Computed values

GaBAs2 in R3m by DFT (PBEsol) -> volume per atom 18.0 A^3/atom
half-Heusler ScNiSb in F-43m, -1.2% axial strain in the [001] direction by DFT (LDA) -> volume per atom 17.6 A^3/atom
zinc(II) selenide in Fm-3m by PET-OMAD-S (machine-learned potential) -> volume per atom 18.3 A^3/atom; vs observed: ZnSe (F-43m): volume = 22.76 Å³/atom (diffraction)
BN in F-43m, +3% uniaxial strain along [110] by GFN1-xTB (tight binding) -> volume per atom 6.0 A^3/atom; vs observed: unstrained BN (F-43m): volume = 5.91 Å³/atom (diffraction)
SnSi5 in I-4m2, +1.5% (001) biaxial strain by DFT (r2SCAN) -> volume per atom 22.7 A^3/atom
rhombohedral aluminum trifluoride by DFT (PBEsol) -> volume per atom 11.0 A^3/atom; vs observed: volume = 10.90 Å³/atom (diffraction)
cubic perovskite potassium calcium fluoride by DFT (r2SCAN) -> volume per atom 17.3 A^3/atom
B1 zinc(II) oxide, P = 3 GPa by DFT (PBEsol) -> volume per atom 9.6 A^3/atom; vs observed: ZnO (P63mc) at ambient pressure: volume = 11.90 Å³/atom (293 K, diffraction)